ordered NbAs0.25P0.75 in #5, Si-for-P substitution (site 1 of 2), 8.33% Si; PBEsol (remark: doubtful: the average over energy may be far from the value at the Fermi level itself, and can even change the other way); density of states within about 0.4 eV of the Fermi level 0.300 states/eV per atom
Li6CdTl5 in #156, Zn-for-Tl substitution (site 5 of 5), 1 in 15; PBEsol; density of states within about 0.4 eV of the Fermi level 0.322 states/eV per atom
Hf2TiCN2 in #107, Sn-for-Ti substitution, 1 in 5; PW91 (remark: doubtful: it includes the strain energy of another functional's geometry); substitution energy 5.61 eV
PbSn2O3 in #129, Bi-for-Sn substitution (site 2 of 2), 1 in 8; r2SCAN+rVV10 (remark: doubtful: it includes the strain energy of another functional's geometry); substitution energy 1.49 eV
Cs2LiGaF6 in #164; HSE06+D3(BJ); theoretical band gap 8.79 eV
CsCl-type MnZn, Ga-for-Zn substitution, 1 in 16; PBE; density of states within about 0.4 eV of the Fermi level 0.648 states/eV per atom; net spin moment of the cell 0.000 μB; largest spin moment on one atom 3.321 μB
CuPt-ordered In2AsSb in R3m, (11-20) surface, 6.7 Å film; r2SCAN+D3(BJ); ionization potential 4.96 eV
rutile VO2 (100), 9.1 Å film; RPBE (remark: doubtful: it includes the strain energy of another functional's geometry); surface energy 0.28 J/m2
ordered Ge0.5Si0.5O2 in #20, In-for-Si substitution, 1 in 4; r2SCAN+D3(BJ); net spin moment of the cell 1 μB; largest spin moment on one atom 0.182 μB
GeBi2Se2Te2 in R3m, sheet, 1 layer; PET-OMat-S (machine-learned potential) (remark: doubtful: it includes the strain energy of another functional's geometry); formation energy -0.22 eV/atom
4H-CdI2, atomically thin sheet, 2 layers; r2SCAN+rVV10; theoretical band gap 2.73 eV [experiment: bulk CdI2 (P63mc): band gap = 3.47 eV (an indirect gap, at an unstated temperature, from the absorption edge)]
SnGe2Se3 (010) in #8, 8.0 Å film; HSEsol; ionization potential 5.18 eV
Nb2AsP in Imm2, (010) surface, 3.4 Å film; PBE; electron affinity 4.79 eV
CdZn5S6 in #156; LDA; shear modulus (Hill average) 32.10 GPa; Young's modulus (Hill average) 85.12 GPa; elastic constant C11 124.3 GPa; elastic constant C12 61.70 GPa; elastic constant C13 51.51 GPa; elastic constant C33 158.0 GPa
Ag2CuAl2 in C2/m; PET-OMat-S (machine-learned potential); formation energy -0.07 eV/atom
hcp Ag (10-10), 7.4 Å film; SCC-DFTB (tight binding); density of states within about 0.2 eV of the Fermi level 0.349 states/eV per atom